Simulation summary

r²SCAN predicts that a tin atom occupying a silicon lattice site (site 3 of 3) in Pd₄GeSi₃ (Pm) (1 of 12 replaced) has an electronic DOS in a window of about ±0.4 eV centered on the Fermi energy of 0.264 states/eV per atom.

PBEsol predicts that a neutral vacant antimony site (next to 4 Ga) in Ga₅Al₂As₅Sb₂ (Cm) (42-atom supercell, referenced to the pure elements) has an energy of formation of 2.11 eV.

HSE06 predicts that a tin atom occupying a lead lattice site in a sheet of CaPb₂O₂Cl₂ (1 of 10 replaced) has a calculated maximum bandgap in the neighbourhood of the Fermi energy of 3.567 eV and a calculated energy gap between occupied and unoccupied states of 3.567 eV.

HSE12 gives the (10-10) surface of MnCu4In (P63mc) (8.4 Å film) a work function φ of 4.33 eV.

DD-r2SCANH gives Ga substituting for Cd in Cu2CdSiS2Se2 (C2) (1 in 4) (remark: doubtful) a total spin moment m_s of the cell of 0.500 μ_B and a maximum site-projected spin moment of 0.139 μ_B.

PBEsol+DMFT gives a (100)-oriented film of RhNi₃ (~8 Å slab cut parallel to the {0001} planes of the hexagonal parent structure) a largest persistent d-electron local moment in the paramagnet of 0.461 μ_B, a largest equal-time local magnetic moment of any d shell of 1.236 μ_B and a mass enhancement factor of 2.060.

HSE06 gives Sn substituting for Al in BaZn3Al4 (P4/mmm) (1 in 16) (remark: doubtful) an energy of substitution of -0.11 eV.

r2SCAN+SOC gives the (110) CaMg₂Y₃ surface (P4/mmm) (10.6 Å thick) a work function φ of 3.25 eV.

r²SCAN gives a neutral vacant silver site (next to 4 Ag, 5 Ba and 1 Ga) in Ba₃Ag₈Ga₃ (P-1) (28-atom supercell) an average outward displacement of the defect's nearest neighbors of 0.047 Å and a largest atomic shift in the host crystal of 0.488 Å.

PBEsol gives A15 Mo3Pt (Pm-3n) an electronic DOS in a window of about ±0.4 eV centered on the Fermi energy of 0.965 states/eV per atom.

PBEsol gives TbScGe (I4/mmm) a lattice parameter a of 4.186 Å, a unit-cell parameter c of 15.43 Å, a crystallographic density D_x of 6.794 g/cm3, a mean NN distance of 2.917 Å and a minimum atomic pair distance r_min of 2.873 Å. Experimentally, it has a = 4.24, c = 15.41 Å (powder X-ray diffraction).

LDA gives a boron atom occupying an aluminum lattice site (site 1 of 5) in InGa₂Al₅As₈ (Cm) (1 of 10 replaced) (remark: doubtful: it includes the strain energy of another functional's geometry) an energy of substitution of 2.21 eV.

LDA gives the (100) surface of MgZn2Se3 (I-4m2) (10.1 Å film) an electron affinity χ of 4.18 eV.

r²SCAN gives Hf₄AgPd₃Cu₄ (I4mm) an E_f of -0.42 eV atom⁻¹.

HISS gives a neutral vacant iridium site (next to 8 Ir and 4 Rh) in Ir₃Rh (P4/mmm) (32-atom supercell) an electronic DOS in a window of about ±0.4 eV centered on the Fermi energy of 0.675 states/eV per atom.

r2SCAN+SOC gives Pb substituting for In in RbInAs (C2/m) (1 in 12) (remark: doubtful: it includes the strain energy of another functional's geometry) an energy of substitution of 1.02 eV.

r²SCAN predicts that Pt5Sn (C2/m) has an electronic DOS in a window of about ±0.2 eV centered on the Fermi energy of 0.768 states/eV per atom.

HSE06 predicts that the (11-20) KN₃ surface (R-3m) (8.3 Å thick) has a calculated band gap of 4.79 eV.

LDA predicts that a bromine atom occupying a selenium lattice site in Mo₂S₂SeTe (P-6m2) (1 of 6 replaced) (remark: doubtful: it includes the strain energy of another functional's geometry) has an energy of substitution of 0.50 eV.

HSEsol gives the (100) surface of Cs2GeI4 (I4/mmm) (5.8 Å film) a calculated band gap of 2.18 eV.

PBEsol gives Nb₂O₅ (C2/m) a volume per atom of 17.5 Å³ per atom. Measurements on Nb2O5 (C2/c) find a volume of 11.91 Å³/atom (diffraction).

HISS predicts that the (110) MgSO₄ surface (I4₁/amd) (4.7 Å thick) has a calculated band gap of 7.90 eV.

HSE06 predicts that Ge₆Si₅C₃ (Cm) has an electronic DOS in a window of about ±0.4 eV centered on the Fermi energy of 0.025 states/eV per atom.

r²SCAN predicts that a neutral In vacancy in La2Sc2In2O (I4/mmm) (35-atom cell, from the pure elements) has an energy of formation of 3.13 eV.

PBEsol gives a zirconium atom occupying a scandium lattice site (next to 8 Al) in Sc₄AgAl₃ (Pmmm) (1 of 16 replaced) an energy of substitution of 0.31 eV.

r²SCAN predicts that a molybdenum atom occupying a niobium lattice site in Ta₂NbSb (P4₂/mmc) (1 of 8 replaced) has an energy of substitution of 0.32 eV.

HSE06 predicts that the (110) BaHg₂ surface (Imma) (10.8 Å thick) has an electronic DOS in a window of about ±0.2 eV centered on the Fermi energy of 0.617 states/eV per atom.

PBEsol gives the (100) InGaWO₆ surface (P-42₁m) (9.4 Å thick) a surface energy γ of 0.94 J/m².

MACE-MPA-0+D3(BJ) (machine-learned potential) predicts that an erbium atom occupying a strontium lattice site (8-fold site) in SrHfO₃ (Cmcm) (1 of 8 replaced) (remark: doubtful: the cell's symmetry or starting geometry may have kept it from a lower structure) has an energy of substitution of 0.18 eV.

WC predicts that BaSr2CaS4 (Cmmm) has a B_0 of 54 GPa.

HISS gives the (001) Sc₂Te₃ surface (Fddd) (18.2 Å thick) (remark: doubtful: it includes the strain energy of another functional's geometry) a surface energy γ of 0.36 J/m².

HSE06 gives Mg₂Cd₂HgSeTe₄ (C2) a calculated band gap of 1.78 eV.